Computed values

tetragonal TaMoN(100) surface in P4/nmm, no. 129 (film 7.7 angstroms in thickness) was studied in vdW-DF2, where its DOS within ~0.2 eV of EF equals 0.737 states/eV per atom.
L11 PtCu(11-20) surface (film 5.5 angstroms in thickness) was studied in DFT-LDA (remark: doubtful: it includes the strain energy of another functional's geometry), where its surface formation energy equals 2.69 J/m².
As measured, bulk CaSb2O6 (layered structure, P-31m) has a band gap of 3.6 eV. The (11-20) surface of PbSb2O6-type CaSb2O6 in P-31m (5.3 Å film) was studied in HSE06@PBE, where its theoretical band gap equals 3.59 eV.
Within PET-MAD-S 1.6 (machine-learned potential), t-tellurium(10-11) surface (film 8.4 angstroms in thickness) is found to have a surface formation energy of 0.50 J/m².
When bulk LaNbO4 (monoclinic fergusonite, C2/c) is measured, the band gap is 4.35 eV (powder, UV-vis diffuse reflectance). Within HSE06@PBE, t-lanthanum orthoniobate(001) surface (film 11.5 angstroms in thickness) is found to have a theoretical direct band gap of 6.017 eV.
In the lab, MnSb (P63/mmc) shows a saturation moment per atom of 1.75 μB (NiAs type, extrapolated to 0 K). hexagonal MnSb (manganese monoantimonide) in P6_3/mmc, no. 194 was studied in DFT (PBEsol), where its magnetization M equals 1.43 μB per atom.
Within DFT (PBEsol), trigonal MgCdZnO3 in P3m1, no. 156 is found to have a lattice parameter along the a axis of 3.099 Å, a unit cell dimension c of 7.704 Å, a density of 6.481 g cm⁻³, a nearest-neighbor distance averaged over all atoms of 2.166 Å and a smallest interatomic separation of 2.123 Å.
Within MACE-MPA-0 (machine-learned potential), rhombohedral GaScIn2O6 in R3, no. 146 is found to have a bulk modulus K of 159 GPa.
Within DFT (PBEsol), B on the Si site (site 1 of 5) in hexagonal CSi5 in P-6m2, no. 187 (dopant: B, 3.33%) is found to have a DOS within ~0.4 eV of EF of 0.141 states/eV per atom.
As measured, AlN (P63mc) has an ionisation energy of 9.5 eV (air-exposed epitaxial film, unchanged after sputter and anneal, synchrotron ARUPS). The (11-20) surface of wurtzite AlN in P63mc (11.0 Å film) was studied in HSE06 hybrid DFT, where its IP equals 6.64 eV.
BaSrZnTeO6 in F-43m was studied in MACE-MPA-0 (machine-learned potential) (remark: doubtful: the cell and its end members may not have kept one structure), where its E_mix (ref. Ba2ZnTeO6 and Sr2ZnTeO6, both Fm-3m) equals 7.192 meV/atom.
monoclinic SbAsO4 in P2_1/m, no. 11 was studied in SevenNet-0+D3(BJ) (machine-learned potential), where its formation energy equals -1.33 eV per atom.
Mo on the Fe site in C15 HfFe2 in Fd-3m, no. 227 (sublattice concentration 1/16) was studied in DFT (PBE), where its lattice parameter along the a axis equals 7.032 Å, its ⟨d⟩ from the doped site to its 6 NNs equals 2.519 Å and its relative change in volume per atom equals 1.644 %.
Within DFT (PBEsol), trigonal In2NAs(11-20) surface in P3m1, no. 156 (film 3.9 angstroms in thickness) is found to have an IP of 5.16 eV.
Within PET-OMat-S (machine-learned potential), MnP-type nickel monosilicide(001) surface (film 11.1 angstroms in thickness) is found to have a surface formation energy of 1.81 J/m².
rhombohedral GeIn2Te4 in R-3m, no. 166 was studied in rev-vdW-DF2, where its formation energy equals -0.20 eV per atom.
Within DFT (PBEsol), a (111)-oriented film of Na2S (sodium monosulfide) (around 11 angstroms thick, outermost sodium swapped out for silver) is found to have a nearest-neighbor distance averaged over all atoms of 2.750 Å, an out-of-plane distance between the outermost atoms of 8.170 Å and a distance from a substituted site to the nearest host atom in the film of 2.677 Å.
hcp iridium(10-10) surface in P6_3/mmc, no. 194 (film 9.4 angstroms in thickness) was studied in r2SCAN meta-GGA, where its nearest-neighbor distance averaged over all atoms equals 2.664 Å, its geometric slab thickness excluding atomic radii equals 7.587 Å and its smallest interatomic separation equals 2.645 Å.
Within PBE+D4, Bi6Te5Se in P3m1 is found to have a formation energy of -0.23 eV per atom.
When Bi (rhombohedral, R-3m) is measured, the work function is 4.34 eV. Within DFT-LDA, the (11-20) surface of rhombohedral Bi in R-3m (4.6 Å film) is found to have an electron work function of 4.08 eV.
Ni substituting for Co (site 3 of 3) in FeCo5 in P-6m2 (20% Ni) was studied in rVV10, where its DOS within ~0.4 eV of EF equals 1.130 states/eV per atom, its spin polarization near EF equals -51.25 %, its total spin moment per cell equals 9.443 μB and its maximum spin magnetic moment on a single atom equals 2.353 μB.
orthorhombic GeSiO4(010) surface in Cmmm, no. 65 (film 12.4 angstroms in thickness) was studied in PBE+D3, where its theoretical direct band gap equals 2.127 eV.
In experiments on ZrN (Fm-3m), the work function is 3.9 eV. rock-salt zirconium(III) nitride(001) surface (film 4.6 angstroms in thickness) was studied in DFT-LDA, where its electron work function equals 2.95 eV.
Li substituting for Na in NaHF2 in R-3m (1 in 8) was studied in DFT (PBE), where its substitution energy E_sub equals -0.05 eV.
Within DFT (PBEsol), monoclinic Cd3ZnSe4(010) surface in Cm, no. 8 (film 8.4 angstroms in thickness) is found to have an IP of 5.82 eV.
Within DFT (PBEsol), Zn6Se3Te2S in P1 is found to have a polycrystalline longitudinal sound velocity of 4.310 km/s, a S-wave velocity of the polycrystalline material of 2.341 km/s and a Debye temperature (elastic) of 280.6 K.
The (001) surface of LiBeAs in P4/nmm (6.1 Å film) was studied in DFT-LDA, where its nearest-neighbor distance averaged over all atoms equals 2.433 Å, its geometric slab thickness excluding atomic radii equals 3.930 Å and its smallest interatomic separation equals 2.317 Å.
A (111)-oriented surface of cubic C (carbon) in Fd-3m, no. 227 (d_slab = 8.2 Å, hydrogen termination) was studied in PET-OMat-S (machine-learned potential), where its surface energy γ relative to the bulk crystal and gas-phase H2 equals -1.006 J/m².
Se on the N site in rhombohedral Zr2CN in R-3m, no. 166 (sublattice concentration 1/7) was studied in DFT (PBEsol), where its substitution energy E_sub equals 3.39 eV.
A (001)-oriented surface of monoclinic ZnSnO3 (zinc tin trioxide) in C2/m, no. 12 (film 22.6 angstroms in thickness) was studied in DFT (PBEsol), where its conduction band minimum below the vacuum level equals 6.11 eV.
Within r2SCAN meta-GGA, Ta on the vanadium site in cubic Zr3VC4 in Pm-3m, no. 221 (sublattice concentration 1/4) is found to have a substitution energy E_sub of -1.65 eV.
Within DFT (PBE), orthorhombic PtPdNi2 in Pmmm, no. 47 (remark: without LO-TO splitting) is found to have a highest optical phonon frequency at Γ of 235 cm^-1.